DFT results

BiMn2O6Sc in R3 (-0.8% biaxial strain in the (0001) plane) was studied in DFT-PBE, where its net magnetization equals 0.80 μB/atom.
Within DFT-PBE, F4MnNa in P21/c (+2% biaxial strain in the (001) plane) is found to have a net magnetization of 0.67 μB/atom.
Within DFT-r2SCAN, GePt4V in P-6m2 (+2.4% biaxial strain in the (0001) plane) is found to have a net magnetization of 0.31 μB/atom.
Within PBE+U, Fe2NiO8P2 in P21/c is found to have a net magnetization of 0.00 μB/atom.
BiCoO6Sc2 in Cc was studied in DFT-r2SCAN, where its net magnetization equals 0.00 μB/atom.
hcp Ni in P63/mmc was studied in DFT-PBE, where its net magnetization equals 0.65 μB/atom. As measured, Ni (fcc, Fm-3m) has a saturation moment per atom of 0.61 μB (298 K).
CoFePt in P3m1 (on the lattice of FeCoNi) was studied in DFT-PBEsol, where its net magnetization equals 0.94 μB/atom.
GeLiNiO4 in Cmcm was studied in DFT-r2SCAN, where its net magnetization equals 0.14 μB/atom.
As2FeO8Zn2 in P21/c was studied in DFT-r2SCAN, where its net magnetization equals 0.00 μB/atom.
MnMoP2 in P-3m1 was studied in DFT-PBE, where its net magnetization equals 0.40 μB/atom.
Within DFT-PBEsol, FeNi in Pmmn (+2% biaxial strain in the (001) plane, other dimensions held) is found to have a net magnetization of 1.60 μB/atom. Measurements on unstrained Fe0.5Ni0.5 (alloy, Fm-3m) find a saturation moment per atom of 1.69 μB (experimental value quoted from Swartzendruber et al.).
calcite-type BO3V was studied in DFT-HSE06, where its net magnetization equals 0.40 μB/atom. Experiment gives it a net moment of 0.362 μB/atom (from static magnetisation).
Within DFT-PBE, a sheet of CuBrCl is found to have a net magnetization of 0.00 μB/atom.
CrN3NbTi in P3m1 (-1% biaxial strain in the (0001) plane) was studied in DFT-PBE (remark: doubtful), where its net magnetization equals 0.37 μB/atom.
Within DFT (LDA), AlLaO6ScTi in R3 is found to have a net magnetization of 0.10 μB/atom.
Within DFT-r2SCAN, Li2MnC2O6 in P21/c is found to have a net magnetization of 0.00 μB/atom.